RPBE predicts that an ultrathin sheet of LaLuTe6 (remark: doubtful: it includes the strain energy of another functional's geometry) has a ΔEf of -0.92 eV per atom.
LDA predicts that Ga3PAsSb (P3m1, no. 156) has a ΔEf of -0.23 eV per atom.
r2SCAN predicts that gamma-TaNO (remark: doubtful: it includes the strain energy of another functional's geometry) has a ΔEf of -2.16 eV per atom.
LAK gives SnSiO4 (Cmmm) (remark: doubtful: it includes the strain energy of another functional's geometry) a ΔEf of -2.27 eV per atom.
MACE-MPA-0 (machine-learned potential) predicts that ordered In0.25Ga0.75Te (I422, no. 97) has a ΔEf of -0.31 eV per atom.
Experiment gives LiTaO3 (rhombohedral, R3c) a formation enthalpy of -1416 kJ/mol (powder, 298 K, oxide melt solution calorimetry with thermochemical cycle). MACE-MPA-0 (machine-learned potential) gives LiTaO3 (Cmcm) a ΔEf of -2.71 eV per atom.
PBE gives CdHgZnSe3 (P3m1, no. 156) a ΔEf of -0.48 eV per atom.
r2SCAN predicts that Sn2Pb3Si3 (P3m1, no. 156) has a ΔEf of 0.36 eV per atom.
PBE+D3(BJ) gives Tl2Te5 (I4/m, no. 87) a ΔEf of -0.09 eV per atom.
optB88-vdW predicts that In3GaSe4 (Pm) has a ΔEf of -0.57 eV per atom.
PBE gives Li2Ag5 (C2/m, no. 12) a ΔEf of -0.11 eV per atom.
When AlN (hexagonal, P63mc) is measured, the formation enthalpy is -75.6 kcal/mol (298 K). r2SCAN gives AlN (F-43m) (remark: doubtful: it includes the strain energy of another functional's geometry) a ΔEf of -1.67 eV per atom.
In the lab, Cu3Al (phase not stated) shows a formation enthalpy of -16.8 kcal/mol, or -0.182 eV/atom (298 K). PBE gives β1-Cu3Al (Fm-3m) a ΔEf of -0.17 eV per atom.
PBEsol predicts that MgIn2SnN4 (Pm, no. 6) has a ΔEf of -0.18 eV per atom.
PBE gives K2PtC2 (P-3m1, no. 164) a ΔEf of -0.16 eV per atom.
SevenNet-0 (machine-learned potential) predicts that TiIrO4 (Cmmm, no. 65) has a ΔEf of -1.86 eV per atom.
PBEsol gives Sr4Zr3SnO12 (P4/m, no. 83) (remark: doubtful: it includes the strain energy of another functional's geometry) a ΔEf of -3.23 eV per atom.
r2SCAN+D3(BJ) predicts that an ultrathin sheet of Mo3Se5Te (Cm, no. 8) (1L nanosheet) has a ΔEf of -0.58 eV per atom.
AM05 predicts that Hf6ZrC7 (R-3m, no. 166) (remark: doubtful: it includes the strain energy of another functional's geometry) has a ΔEf of -1.01 eV per atom.
r2SCAN+D3(BJ) predicts that a sheet of ThTe2I2 (C2/m) (1 layer) has a ΔEf of -1.25 eV per atom.
SevenNet-0 (machine-learned potential) predicts that HfZrTi6N8 (Amm2) has a ΔEf of -1.77 eV per atom.
r2SCAN gives cubic BAs (F-43m, no. 216) a ΔEf of -0.11 eV per atom.
PBE predicts that a sheet of NbMoS4 (C2/m) (1 layer) (remark: doubtful: it includes the strain energy of another functional's geometry) has a ΔEf of -1.01 eV per atom.
PBEsol gives MnFeNi (P3m1, no. 156) a ΔEf of 0.01 eV per atom.